{"formula": "wurtzite ZnSe", "xc": "DFT (LDA)", "average volume per atom [Å3/atom]": 21, "lab value": "volume = 22.39 Å³/atom (diffraction)"}
{"formula": "Cd₄MgS₅", "sg": "I4̄m2", "xc": "DFT (PBEsol)", "average volume per atom [Å3/atom]": 24}
{"formula": "Hg2Cd5S6Te", "sg": "R3m", "xc": "Stillinger-Weber (force field)", "lowest zone-center optical phonon frequency (negative if imaginary) [cm⁻¹]": 29.23}
{"formula": "NiSi₂", "sg": "I4/mcm", "case": "ε_biax = +2.4% in the (001) plane, all other strains zero", "xc": "DFT (PBEsol)", "mean density of states in a window of roughly ±0.2 eV centred on EF [states/eV per atom]": 0.350, "energy difference ΔE with respect to the unstrained lattice [meV atom⁻¹]": 17.88, "average in-plane stress (tensile positive) [GPa]": 9.274}
{"formula": "GeBiSbTe₄", "case": "nanosheet", "xc": "DFT (LDA)", "remark": "without LO-TO splitting", "maximum zone-center phonon frequency (no LO-TO splitting) [cm⁻¹]": 175}
{"formula": "NbRb₂PAs", "sg": "Immm", "xc": "SevenNet-0 (machine-learned potential)", "ΔEf [eV/atom]": -0.2}
{"formula": "W₄TaCN₄", "sg": "P6̄m2", "xc": "PET-OMAD-S (machine-learned potential)", "K0 [GPa]": 356}
{"formula": "WSeTe", "case": "nanosheet, uniaxial strain of +3% parallel to the shortest primitive vector", "xc": "DFT (PBE)", "E_vac − EF [eV]": 4.7}
{"formula": "Co₄NbTa", "sg": "F4̄3m", "case": "ferromagnetically ordered", "xc": "DFT (LDA)", "mean density of states in a window of roughly ±0.2 eV centred on EF [states/eV per atom]": 1.540, "largest atomic spin magnetic moment [μB]": 0.000}
{"formula": "Cd₄CI₄", "sg": "I4/mmm", "xc": "DFT (r2SCAN)", "remark": "doubtful", "mean density of states in a window of roughly ±0.2 eV centred on EF [states/eV per atom]": 0.070}
{"formula": "WZrTe₈", "sg": "P422", "case": "uniaxial strain ∥ [110]: +2.4%", "xc": "DFT (PBEsol)", "strain averaged over the two transverse directions [%]": -0.470}
{"formula": "ZnSiN₂", "sg": "P3m1", "case": "under biaxial strain of +1.2% in the (0001) plane", "xc": "DFT (PBEsol)", "lattice parameter along the a axis [Å]": 3.080, "lattice parameter c [Å]": 5.182, "density [g/cm3]": 4.737, "avg. NN distance rNN [Å]": 1.789, "shortest N–X distance (X in the first shell) [Å]": 1.659, "longest N bond length in the first coordination shell [Å]": 2.089}
{"formula": "Sb2SeTe2", "case": "sheet, +3.6% biaxial strain in its plane", "xc": "DFT (PBEsol)", "lowest zone-center optical phonon frequency (negative if imaginary) [cm⁻¹]": 47.96}
{"formula": "AgBC", "sg": "P63/mmc", "xc": "DFT (PBEsol)", "lattice parameter along the a axis [Å]": 2.771, "lattice parameter c [Å]": 9.032, "density [g/cm3]": 7.229, "avg. NN distance rNN [Å]": 1.989}
{"formula": "AlGaInP₃", "sg": "P3m1", "case": "under biaxial strain of -3% in the (0001) plane", "xc": "GW (G0W0@PBEsol)", "computed band gap [eV]": 1.6}
{"formula": "Ge₂C₃", "sg": "R3̄m", "xc": "DFT (r2SCAN)", "mean density of states in a window of roughly ±0.2 eV centred on EF [states/eV per atom]": 0.176}
{"formula": "SnGe2SiO8", "sg": "C2", "xc": "DFT (PBE)", "electron effective mass m* [m0]": 0.55}
{"formula": "GeSb₂Te₄", "case": "nanosheet", "xc": "MS2", "remark": "doubtful", "ionisation energy [eV]": 5.1}
{"formula": "wurtzite MgO", "sg": "P63mc", "case": "+3% biaxial strain in the (11-20) plane", "xc": "DFT (r2SCAN)", "average volume per atom [Å3/atom]": 12, "lab value": "unstrained MgO (Fm-3m): volume = 9.34 Å³/atom (296 K, diffraction)"}
{"formula": "FeB-type MnB", "xc": "DFT (PBE)", "average volume per atom [Å3/atom]": 8, "lab value": "volume = 8.58 Å³/atom (diffraction)"}
{"formula": "ScZrVMn", "sg": "Pmmm", "xc": "DFT (PBEsol)", "remark": "not the ground state", "longest Mn bond length in the first coordination shell [Å]": 2.829}
{"formula": "AlBN2", "sg": "R3m", "case": "+1% biaxial strain in the (0001) plane", "xc": "PBE0@PBE", "computed band gap [eV]": 5.1}
{"formula": "NbErO₂", "sg": "R3̄m", "xc": "DFT (PBEsol)", "mean density of states in a window of roughly ±0.2 eV centred on EF [states/eV per atom]": 1.727, "avg. Fermi velocity vF [10⁵ m/s]": 1.313, "spin polarization near EF [%]": -75.53, "largest atomic spin magnetic moment [μB]": 2.342}
{"formula": "Ga₄TeSe₂S", "sg": "Cm", "case": "under biaxial strain of -1.2% in the (001) plane", "xc": "rev-vdW-DF2", "average volume per atom [Å3/atom]": 24}